Q: What does PBEsol+SOC give for HfPd6Sn [P4/mmm] (same cell size and shape as HfRh6Sn)?
A: The density of states within about 0.2 eV of the Fermi level is 0.175 states/eV per atom.

Task: estimate the r²SCAN+SOC result for TiPt2Al5 [I4/mmm] (uniaxial strain ε = +2.4% along [100]).
Answer: density of states within about 0.2 eV of the Fermi level 0.285 states/eV per atom

Task: estimate the r²SCAN result for NiAlSn [I4mm].
Answer: density of states within about 0.2 eV of the Fermi level 0.491 states/eV per atom and mean Fermi velocity 7.408 10⁵ m/s

Q: What does r²SCAN give for Pd5Cu2Sb [I4/mmm]?
A: The density of states within about 0.2 eV of the Fermi level is 0.440 states/eV per atom.

Q: What does BEEF-vdW give for CdSiAsN [I212121]?
A: The density of states within about 0.2 eV of the Fermi level is 0.038 states/eV per atom.

Task: estimate the r²SCAN result for ordered Mn2Ga0.5Al0.5N [P-6m2] (same cell size and shape as Ti4GaAlN2).
Answer: density of states within about 0.2 eV of the Fermi level 0.531 states/eV per atom, spin polarisation near the Fermi level 6.81 % and largest spin moment on one atom 3.611 μB

Task: estimate the PBEsol result for TiCo4Al3 [I4/mmm].
Answer: density of states within about 0.2 eV of the Fermi level 0.657 states/eV per atom, spin polarisation near the Fermi level 39.83 % and largest spin moment on one atom 0.249 μB

Q: What does PBEsol give for TaFe2S4 [Cm] (same cell size and shape as VFe2S4)?
A: The density of states within about 0.2 eV of the Fermi level is 0.548 states/eV per atom.

Q: What does optB88-vdW give for ordered TiW0.5Mo0.5C2 [C2/m]?
A: The density of states within about 0.2 eV of the Fermi level is 0.339 states/eV per atom.

Q: What does LDA+U+SOC give for LaSc2ZnN [P4/mmm]?
A: The density of states within about 0.2 eV of the Fermi level is 0.867 states/eV per atom.

Task: estimate the HISS result for Ag2F3 [P4/mmm] (remark: doubtful: the run may have ended in a false, metastable or unconverged electronic or spin state).
Answer: density of states within about 0.2 eV of the Fermi level 0.238 states/eV per atom

Q: What does PBEsol give for MnTe [P42/mnm] (remark: not the ground state)?
A: The density of states within about 0.2 eV of the Fermi level is 0.534 states/eV per atom, the spin polarisation near the Fermi level is -55.54 % and the largest spin moment on one atom is 4.270 μB.
In the lab, MnTe (NiAs type, P63/mmc) shows an ordered moment of 5 μB (for Mn).

Task: estimate the mBEEF result for Ge3Si6C [R3m].
Answer: density of states within about 0.2 eV of the Fermi level 0.033 states/eV per atom

Task: estimate the HSE06 result for WPd4 [R-3m].
Answer: density of states within about 0.2 eV of the Fermi level 0.759 states/eV per atom

Task: estimate the LDA result for Sr3SiO [Pm-3m] (same cell size and shape as Ca3SiO).
Answer: density of states within about 0.2 eV of the Fermi level 0.047 states/eV per atom

Q: What does LDA give for TiMoS4 [P-6m2] (biaxially strained by +2% in the (0001) plane)?
A: The density of states within about 0.2 eV of the Fermi level is 0.354 states/eV per atom, the energy relative to the unstrained cell is 9.994 meV/atom and the mean in-plane stress, positive in tension is 4.756 GPa.

Q: What does PBEsol give for L12 NbRu3 (uniaxially strained by +2.4% along [110], zero transverse strain)?
A: The density of states within about 0.2 eV of the Fermi level is 1.154 states/eV per atom, the mean Fermi velocity is 4.627 10⁵ m/s and the uniaxial stress, positive in tension is 10.86 GPa.

Task: estimate the HSE06 result for Y3Zn2Ga [P-3m1] (biaxially strained by +0.8% in the (0001) plane).
Answer: density of states within about 0.2 eV of the Fermi level 0.597 states/eV per atom, energy relative to the unstrained cell 1.524 meV/atom and mean in-plane stress, positive in tension 1.218 GPa

Q: What does N12 give for Zr2V2Ge3 [C2/m]?
A: The density of states within about 0.2 eV of the Fermi level is 0.558 states/eV per atom.

Task: estimate the r²SCAN result for WMo3VC5 [Amm2] (uniaxial strain ε = -1% along [001]).
Answer: density of states within about 0.2 eV of the Fermi level 0.369 states/eV per atom, energy relative to the unstrained cell 1.582 meV/atom and uniaxial stress, positive in tension -4.944 GPa

Q: What does PBEsol give for Fe4NiGa2 [R-3m] (-0.75% biaxial strain in the (0001) plane)?
A: The density of states within about 0.2 eV of the Fermi level is 0.438 states/eV per atom, the spin polarisation near the Fermi level is 15.82 %, the largest spin moment on one atom is 2.176 μB and the mean in-plane stress, positive in tension is -3.419 GPa.

Q: What does r²SCAN give for PuSi [F-43m] (remark: not the ground state)?
A: The density of states within about 0.2 eV of the Fermi level is 5.276 states/eV per atom, the mean Fermi velocity is 0.735 10⁵ m/s, the spin polarisation near the Fermi level is 78.19 %, the largest spin moment on one atom is 5.092 μB and the energy relative to the Pnma structure is 1434 meV/atom.

Q: What does r²SCAN give for Cu2HfP2 [P-3m1] (-1.5% equibiaxial strain in (0001), other strain components zero)?
A: The density of states within about 0.2 eV of the Fermi level is 0.112 states/eV per atom, the energy relative to the unstrained cell is 7.636 meV/atom and the mean in-plane stress, positive in tension is -5.510 GPa.

Task: estimate the r²SCAN result for MnGa4 [Im-3m] (biaxially strained by -1% in the (110) plane) (remark: not the ground state).
Answer: density of states within about 0.2 eV of the Fermi level 0.280 states/eV per atom, spin polarisation near the Fermi level 66.46 %, largest spin moment on one atom 1.108 μB, orbital moment of the most magnetic element -0.005 μB, energy relative to the unstrained cell 2.375 meV/atom and mean in-plane stress, positive in tension -2.260 GPa
In the lab, MnGa4 (Im-3m) shows an ordered moment of 0.8 μB (for Mn, at 1.5 K, by neutron powder diffraction, on a polycrystal).